Computed values

Q: What does rev-vdW-DF2 give for BN (P-6m2) (under biaxial strain of -0.8% in the (0001) plane)?
A: The calculated VBM–CBM gap is 4.3 eV.
In the lab, unstrained BN (P-6m2) shows an optical gap of 6.04 eV (deep-UV cryogenic micro-photoluminescence of the exciton).

Task: estimate the HSE06@PBE result for AlB3N4 (Pmm2).
Answer: calculated VBM–CBM gap 4.1 eV

Q: What does DFT-HSE06 give for LaPb<sub>2</sub>NbO<sub>6</sub> (P4/mmm)?
A: The calculated VBM–CBM gap is 0.6 eV.

Q: What does revPBE give for CuPt-type In<sub>0.5</sub>Al<sub>0.5</sub>P?
A: The calculated VBM–CBM gap is 1.5 eV.
In experiments on In0.5Al0.5P (alloy, F-43m), the smallest direct gap is 2.69 eV (film, 5 K).

Q: What does HSE06@PBE give for NaLiTa<sub>2</sub>O<sub>4</sub> (P-3m1) (under biaxial strain of +1.6% in the (0001) plane)?
A: The calculated VBM–CBM gap is 2.0 eV.

Task: estimate the DFT-PBEsol result for MgLa<sub>2</sub>S<sub>4</sub> (Fd-3m) (4.5 GPa).
Answer: calculated VBM–CBM gap 1.4 eV

Task: estimate the HSE06@PBE result for Cs2FCl (R-3m) (+2.4% biaxial strain in the (0001) plane, other dimensions held).
Answer: calculated VBM–CBM gap 6.2 eV

Q: What does GW (G0W0@PBE) give for perovskite-type RbNbO<sub>3</sub> (Amm2) (under uniaxial strain of -1.2% in the [001] direction)?
A: The calculated VBM–CBM gap is 3.4 eV.

Q: What does DFT-r2SCAN give for Cs<sub>2</sub>SnBr<sub>3</sub>I<sub>3</sub> (R3m) ((11-20) biaxial strain, ε<sub>∥</sub> = +2%, ε<sub>⊥</sub> = 0)?
A: The calculated VBM–CBM gap is 1.0 eV.
Experimentally, unstrained Cs2SnBr3I3 (cubic, Fm-3m) has a band gap of 1.43 eV.

Task: estimate the r2SCAN+rVV10 result for Sr<sub>3</sub>Fe<sub>2</sub>O<sub>5</sub>Br<sub>2</sub> (I4/mmm) (under biaxial strain of +1.5% in the (001) plane) (remark: not the ground state).
Answer: calculated VBM–CBM gap 0.0 eV

Q: What does DFT-PBE give for Ba<sub>2</sub>ZrTiO<sub>6</sub> (Amm2) ((001) biaxial strain, ε<sub>∥</sub> = +3%, ε<sub>⊥</sub> = 0)?
A: The calculated VBM–CBM gap is 2.8 eV.
As measured, unstrained Ba2ZrTiO6 (alloy, Pm-3m) has a band gap of 3.3 eV (diffuse reflectance).

Task: estimate the DFT-HSE06 result for ScSbSeTe<sub>2</sub> (P2<sub>1</sub>/m) (under biaxial strain of -1.5% in the (001) plane).
Answer: calculated VBM–CBM gap 1.3 eV

Task: estimate the PBE+D3(BJ) result for WSeS (P-3m1) (under uniaxial strain of +2.4% in the [1-100] direction).
Answer: calculated VBM–CBM gap 0.7 eV
Experimentally, WSeS (P3m1) has an optical gap of 1.9 eV (film, 1 layer, 0 K, photoluminescence).

Q: What does DFT-r2SCAN give for Sb<sub>2</sub>TaReO<sub>8</sub> (I-4)?
A: The calculated VBM–CBM gap is 0.0 eV.

Task: estimate the DFT-PBE result for Li<sub>2</sub>Ge<sub>2</sub>O<sub>5</sub> (Ccc2) (lattice parameters set to Li<sub>2</sub>Si<sub>2</sub>O<sub>5</sub> values).
Answer: calculated VBM–CBM gap 3.2 eV

Task: estimate the LAK result for a sheet of Sb2OS2 (+1.2% uniaxial strain in its plane, at right angles to a shortest lattice vector).
Answer: calculated VBM–CBM gap 2.4 eV